First-principles data

Experiment gives KNaSiF6 (Pnma) a volume of 13.94 Å³/atom (diffraction). At the r²SCAN+rVV10 level, KNaSiF6 (P312) shows a volume of 14.7 Å³/atom. According to r2SCAN meta-GGA, LuWC2 (#166) has a volume of 11.8 Å³/atom. According to r2SCAN meta-GGA, TlAg2RhF6 (R3) has a volume of 14.9 Å³/atom. According to r2SCAN meta-GGA, Pt5GeP (#123) has a volume of 15.3 Å³/atom. According to optB86b-vdW, Te3I4Br4 (#12) has a volume of 38.3 Å³/atom. According to r2SCAN meta-GGA, LiWSiN3 (#186) has a volume of 9.7 Å³/atom. According to r2SCAN meta-GGA, CaPdSi3 (Cmm2) has a volume of 18.5 Å³/atom. According to r2SCAN meta-GGA, Mg2Cd (#62) has a volume of 21.3 Å³/atom.